{"formula": "Sn3Ge2Si7", "sg": "Cm", "xc": "r2SCAN meta-GGA", "a-axis lattice constant [Å]": 13.43, "unit cell dimension b [Å]": 4.049, "unit-cell edge length c [Å]": 11.56, "ρ_calc [g/cc]": 4.067, "mean nearest-neighbour distance [Å]": 2.433, "∠(a, c) of the conventional cell [degrees]": 115.0}
{"formula": "Mn2AlGe", "sg": "I4mm", "xc": "r2SCAN meta-GGA", "a-axis lattice constant [Å]": 2.743, "unit-cell edge length c [Å]": 14.15, "ρ_calc [g/cc]": 6.535, "mean nearest-neighbour distance [Å]": 2.428}
{"formula": "YCuW2O8", "sg": "P-1", "xc": "DFT (PBEsol)", "a-axis lattice constant [Å]": 4.993, "unit cell dimension b [Å]": 5.982, "unit-cell edge length c [Å]": 6.033, "ρ_calc [g/cc]": 7.021, "mean nearest-neighbour distance [Å]": 1.859}
{"formula": "scheelite-type BaMoO4", "sg": "I41/a", "xc": "r2SCAN meta-GGA", "a-axis lattice constant [Å]": 5.619, "unit-cell edge length c [Å]": 12.73, "ρ_calc [g/cc]": 4.913, "mean nearest-neighbour distance [Å]": 1.937, "expt.": "a = 5.56 Å (powder XRD), density 4.975 g/cm³ (scheelite)"}
{"formula": "LiCuGa2Se2S2", "sg": "C2", "xc": "HSE06 hybrid DFT", "a-axis lattice constant [Å]": 7.838, "unit cell dimension b [Å]": 10.75, "unit-cell edge length c [Å]": 5.529, "ρ_calc [g/cc]": 4.280, "mean nearest-neighbour distance [Å]": 2.346, "∠(a, c) of the conventional cell [degrees]": 134.0}
{"formula": "Cd5Se3Te2", "sg": "R3m", "xc": "HSE06 hybrid DFT", "a-axis lattice constant [Å]": 4.463, "unit-cell edge length c [Å]": 54.70, "ρ_calc [g/cc]": 5.566, "mean nearest-neighbour distance [Å]": 2.694, "shortest center-to-vertex distance in the Se coordination polyhedron [Å]": 2.655, "longest Se–neighbour distance in the first coordination sphere [Å]": 2.701}
{"formula": "H5NBr2", "sg": "Imm2", "xc": "HSE06+D3", "a-axis lattice constant [Å]": 5.840, "unit cell dimension b [Å]": 6.130, "unit-cell edge length c [Å]": 7.222, "ρ_calc [g/cc]": 2.298, "mean nearest-neighbour distance [Å]": 1.273, "shortest center-to-vertex distance in the Br coordination polyhedron [Å]": 1.491}
{"formula": "Si5C", "sg": "P3m1", "xc": "r2SCAN meta-GGA", "a-axis lattice constant [Å]": 3.598, "unit-cell edge length c [Å]": 8.976, "ρ_calc [g/cc]": 2.516, "mean nearest-neighbour distance [Å]": 2.130, "shortest center-to-vertex distance in the Si coordination polyhedron [Å]": 1.914, "longest Si–neighbour distance in the first coordination sphere [Å]": 2.341}